* YTaO4 (P-4m2, no. 115), using the InTaO4 cell parameters: r²SCAN calculated lowest direct band-gap energy E_dir 3.392 eV [measured: unstrained YTaO4 (C2/c): optical gap 5.0 eV (single crystal, absorption edge from Tauc plots of polarized transmittance)]
* MnAu (C2/m, no. 12), (100) in-plane biaxial strain of -1.5%, no out-of-plane cell relaxation: rSCAN net magnetic moment μ 0.00 Bohr magnetons per atom
* CaPb2 (P6_3/mmc, no. 194), (0001) in-plane biaxial strain of -3%, no out-of-plane cell relaxation: r²SCAN D(E) averaged from about 0.2 eV below to about 0.2 eV above E_F 0.442 states/eV per atom, ΔE vs. the undeformed cell 22.83 meV atom⁻¹, mean in-plane normal stress in the tension-positive convention -4.006 GPa
* corundum-type In2O3 (R-3c, no. 167), uniaxial [0001] strain of -3%: PET-OMat-S (machine-learned potential) ΔE vs. the undeformed cell 5.206 meV atom⁻¹, σ_uniaxial (tensile > 0) -4.208 GPa
* ordered BiSbSe0.5Te2.5 (Cm, no. 8): GGA-PBEsol (remark: doubtful: the gap is so narrow that the bands may be crossed or inverted) calculated lowest direct band-gap energy E_dir 0.121 eV
* InAlO3 (R3c, no. 161): SevenNet-0 (machine-learned potential) volume 10.6 A^3/atom
* Ca3Hf3Pb2C2 (P-4m2, no. 115), using the Ca3Hf3Sn2C2 cell parameters: WC D(E) averaged from about 0.2 eV below to about 0.2 eV above E_F 0.538 states/eV per atom
* MnSiN2 (Cm), -4.5% uniaxial strain along [001]: r²SCAN largest on-site spin moment 3.255 μB
* Sr2ZrPbO6 (P4/m, no. 83), using the Sr2ZrSnO6 cell parameters: GGA-PBEsol m_e* 0.34 m₀
* ordered In0.4Ga0.4Al0.2As (C2, no. 5): MACE-MPA-0 (machine-learned potential) formation energy -0.32 eV atom⁻¹
* Ba4MgZr5O15 (Cmmm, no. 65): GGA-PBE D_calc 5.687 g/cc, nearest-neighbor distance averaged over all atoms 2.236 Å, a-axis lattice constant 5.984 Å, unit-cell edge length b 29.43 Å, cell length c 4.210 Å, avg. NN distance at the Mg site (12 neighbors) 2.900 Å
* Cd4Hg2SSe5 (P3m1, no. 156), uniaxial [0001] strain of +1%: HSE06+D3(BJ) calculated bandgap 0.77 eV
* HgZn5STe5 (P3m1): Stillinger-Weber (force field) (remark: without LO-TO splitting) highest Γ-point phonon frequency 392 cm⁻¹
* Cs2PbSnCl6 (P4/m, no. 83): PET-OMat-S+D3(BJ) (machine-learned potential) frequency of the lowest Γ-point optical mode (negative values denote imaginary frequencies) -67.72 cm⁻¹
* C54 TiSi2 (Fddd, no. 70), +3.6% biaxial strain parallel to (001): GGA-PBEsol D(E) averaged from about 0.2 eV below to about 0.2 eV above E_F 0.358 states/eV per atom, ΔE vs. the undeformed cell 34.84 meV atom⁻¹, mean in-plane normal stress in the tension-positive convention 10.45 GPa
* Ta2WCrN2 (P4mm): PET-OMat-S (machine-learned potential) formation energy -0.75 eV atom⁻¹
* Pb3Nb2O8 (C2, no. 5): PET-OMAD-S (machine-learned potential) volume 15.8 A^3/atom
* LaBi2RuO6 (R3, no. 146): GGA-PBE volume 15.5 A^3/atom
* Co2ZrSi6 (P-3m1, no. 164): PET-OMat-S (machine-learned potential) frequency of the lowest Γ-point optical mode (negative values denote imaginary frequencies) 112.6 cm⁻¹
* MgFeO2 (R-3m, no. 166), +0.8% biaxial strain parallel to (0001): GGA-PBE calculated bandgap 0.00 eV
* IrCoNiAl3 (P4mm, no. 99): PET-OMat-S (machine-learned potential) formation energy -0.73 eV atom⁻¹
* Pd8Pb3Si (P-6m2, no. 187), under an applied pressure of 12 GPa: GGA-PBEsol D(E) averaged from about 0.4 eV below to about 0.4 eV above E_F 0.413 states/eV per atom
* AlNbO4 (Imm2, no. 44): GGA-PBE D_calc 3.004 g/cc, nearest-neighbor distance averaged over all atoms 1.836 Å, a-axis lattice constant 3.815 Å, unit-cell edge length b 6.022 Å, cell length c 8.850 Å, avg. NN distance at the Al site (5 neighbors) 1.870 Å
* GaAlN2 (P3m1), -2% biaxial strain in the (0001) plane: GGA-PBE volume 10.9 A^3/atom